First-principles data

tetragonal IrNi2W (space group I4/mmm, #139) by r2SCAN meta-GGA => volume 12.7 A^3/atom
monoclinic Cu2GeSe4Zn (space group C2, #5) by GGA-PBEsol => volume 21.5 A^3/atom; vs measured: Cu2GeSe4Zn (I-42m): volume = 21.73 Å³/atom (diffraction)
hexagonal GeMn3Sn2 (space group P6/mmm, #191), ferromagnetic configuration by TPSS => volume 17.4 A^3/atom
trigonal As2BaZn2 (space group P-3m1, #164) by GGA-PBEsol => volume 23.4 A^3/atom; vs measured: As2BaZn2 (Pnma): volume = 23.19 Å³/atom (diffraction)
cubic AlCoMnTa (space group F-43m, #216), ε_biax = +1.6% in the (110) plane by r2SCAN meta-GGA => volume 13.1 A^3/atom
cubic Hf3N4 (space group I-43d, #220) by GGA-PBEsol => volume 10.5 A^3/atom; vs measured: volume = 10.75 Å³/atom (diffraction)
tetragonal FeRh5 (space group P4/mmm, #123), 15 GPa by GGA-PBEsol (remark: not the ground state) => volume 12.5 A^3/atom
trigonal Se2SnTe4Zn5 (space group P3m1, #156) by HSE06 hybrid DFT => volume 29.0 A^3/atom
LiIrS2 (space group P-3m1) by TM => volume 15.5 A^3/atom
Nb2Co3Ir (space group R-3m) by MS-B86bl => volume 13.2 A^3/atom
tetragonal Ba4Co4Ge3Si (space group I4mm, #107), ε_biax = +1% in the (001) plane by N12 => volume 25.8 A^3/atom
orthorhombic MoTa5 (space group Cmmm, #65), 8 GPa by GGA-PBEsol => volume 16.6 A^3/atom